Calculations on monoclinic C₄HClN₂S₂ in P2₁/c (under an applied pressure of 0.5 GPa) with PET-OMat-S+D3(BJ) (machine-learned potential) (remark: without LO-TO splitting) yield a highest-frequency Γ mode without LO–TO splitting of 3107 1/cm.
With r2SCAN+rVV10, we obtain for tetragonal CoNi₂Ge in P4/mmm (remark: doubtful; without LO-TO splitting) a highest-frequency Γ mode without LO–TO splitting of 289 1/cm.
Calculations on hexagonal BaCd₂ in P6/mmm with PET-OMAD-S (machine-learned potential) (remark: without LO-TO splitting) yield a highest-frequency Γ mode without LO–TO splitting of 108 1/cm.
Calculations on hexagonal NaICl₂ in P6₃/mmc with MACE-MPA-0 (machine-learned potential) (remark: without LO-TO splitting) yield a highest-frequency Γ mode without LO–TO splitting of 327 1/cm.
With PET-OMat-S (machine-learned potential), we obtain for monoclinic Sc₄TiAsTe₂ in P2/m (remark: not the ground state; without LO-TO splitting) a highest-frequency Γ mode without LO–TO splitting of 247 1/cm.
With PET-OMat-S (machine-learned potential), we obtain for monoclinic PdNi₆ in C2/m (remark: without LO-TO splitting) a highest-frequency Γ mode without LO–TO splitting of 276 1/cm.
With GGA-PBEsol, we obtain for rhombohedral Sc₄Pd₃In in R3̄m (remark: without LO-TO splitting) a highest-frequency Γ mode without LO–TO splitting of 235 1/cm.
As measured, HgSe (F-43m) at ambient pressure has a highest zone-centre phonon of 133 cm⁻¹ (90 K, Raman scattering). With r2SCAN+D3(BJ), we obtain for cinnabar-type mercury(II) selenide (under an applied pressure of 2 GPa) (remark: without LO-TO splitting) a highest-frequency Γ mode without LO–TO splitting of 218 1/cm.
With GGA-PBEsol, we obtain for tetragonal PtAgRu₆ in P4/mmm (remark: without LO-TO splitting) a highest-frequency Γ mode without LO–TO splitting of 229 1/cm.
Calculations on monoclinic C₁₀H₂Cl₂O₂S₂ in P2₁/c (under an applied pressure of 6 GPa) with r2SCAN+D3(BJ) (remark: without LO-TO splitting) yield a highest-frequency Γ mode without LO–TO splitting of 3305 1/cm.
With PET-OMat-S (machine-learned potential), we obtain for tetragonal Zr₃Fe₂Au in P4/mmm (remark: without LO-TO splitting) a highest-frequency Γ mode without LO–TO splitting of 222 1/cm.
With GGA-PBEsol, we obtain for tetragonal Pt₄Co₄Ga in I4/mmm (remark: without LO-TO splitting) a highest-frequency Γ mode without LO–TO splitting of 252 1/cm.
With GGA-PBEsol, we obtain for tetragonal Nb₂MnAu₉ in P4/mmm (remark: without LO-TO splitting) a highest-frequency Γ mode without LO–TO splitting of 157 1/cm.
When CClN (Pmmn) is measured, the highest zone-centre phonon is 2210 cm⁻¹ (polycrystal, 78 K, Raman). With rVV10, we obtain for CClN in I4mm (remark: without LO-TO splitting) a highest-frequency Γ mode without LO–TO splitting of 2173 1/cm.
With MACE-MPA-0 (machine-learned potential), we obtain for orthorhombic ScHf₂As in Cmcm (remark: without LO-TO splitting) a highest-frequency Γ mode without LO–TO splitting of 166 1/cm.
Calculations on monoclinic C₁₂H₂₀CoN₂O₁₂ in C2/m (under an applied pressure of 1.5 GPa) with r2SCAN+rVV10 (remark: without LO-TO splitting) yield a highest-frequency Γ mode without LO–TO splitting of 3506 1/cm.
With SevenNet-0 (machine-learned potential), we obtain for Mg3Sn3Se4Te2 in C2/m (remark: without LO-TO splitting) a highest-frequency Γ mode without LO–TO splitting of 196 1/cm.
Calculations on monoclinic CrNbCN in C2/m with MACE-MPA-0 (machine-learned potential) (remark: without LO-TO splitting) yield a highest-frequency Γ mode without LO–TO splitting of 518 1/cm.
With PET-OMat-S (machine-learned potential), we obtain for RuPt4NiAl4 in Amm2 (remark: without LO-TO splitting) a highest-frequency Γ mode without LO–TO splitting of 346 1/cm.
Calculations on tetragonal ZnAt₂ in I4̄2d with GGA-PBEsol (remark: without LO-TO splitting) yield a highest-frequency Γ mode without LO–TO splitting of 167 1/cm.
Calculations on triclinic C₁₈H₁₀Te₄ in P1̄ with SevenNet-0+D3(BJ) (machine-learned potential) (remark: without LO-TO splitting) yield a highest-frequency Γ mode without LO–TO splitting of 3133 1/cm.
Calculations on Zr4TiMoN6 in Amm2 with PET-OMat-S (machine-learned potential) (remark: without LO-TO splitting) yield a highest-frequency Γ mode without LO–TO splitting of 652 1/cm.
Calculations on monoclinic GaAl₂S₃ in C2/m with SevenNet-0+D3(BJ) (machine-learned potential) (remark: without LO-TO splitting) yield a highest-frequency Γ mode without LO–TO splitting of 419 1/cm.
Calculations on rhombohedral SrCa₆ in R3̄ with PET-OMat-S (machine-learned potential) (remark: without LO-TO splitting) yield a highest-frequency Γ mode without LO–TO splitting of 139 1/cm.
Calculations on orthorhombic InYS₂ in Cmme with PET-MAD-S 1.6 (machine-learned potential) (remark: without LO-TO splitting) yield a highest-frequency Γ mode without LO–TO splitting of 293 1/cm.
Calculations on Cu2NiSn in P4/mmm (-1.5% uniaxial strain along [110]) with HSE06 hybrid DFT (remark: without LO-TO splitting) yield a highest-frequency Γ mode without LO–TO splitting of 225 1/cm.
Calculations on trigonal Ca₂SbI in P3m1 with DFT-LDA (remark: without LO-TO splitting) yield a highest-frequency Γ mode without LO–TO splitting of 222 1/cm.
Calculations on trigonal ordered TaW₀.₅Mo₀.₅Co₄ in P3m1 with GGA-PBEsol (remark: without LO-TO splitting) yield a highest-frequency Γ mode without LO–TO splitting of 402 1/cm.
Calculations on orthorhombic Sr₄Al₅Zn in Amm2 with GGA-PBEsol (remark: doubtful: it relaxed to a cell whose proportions differ from the given one's by over 8%; without LO-TO splitting) yield a highest-frequency Γ mode without LO–TO splitting of 314 1/cm.
Calculations on tetragonal BeAu₂F₄ in I4̄2m with PET-MAD-S 1.6 (machine-learned potential) (remark: without LO-TO splitting) yield a highest-frequency Γ mode without LO–TO splitting of 789 1/cm.
With GGA-PBEsol, we obtain for orthorhombic TaRh₂Co in Ama2 (remark: without LO-TO splitting) a highest-frequency Γ mode without LO–TO splitting of 271 1/cm.
With PET-OMat-S (machine-learned potential), we obtain for trigonal B₂Al₄Sb₃As₃ in P3m1 (remark: without LO-TO splitting) a highest-frequency Γ mode without LO–TO splitting of 558 1/cm.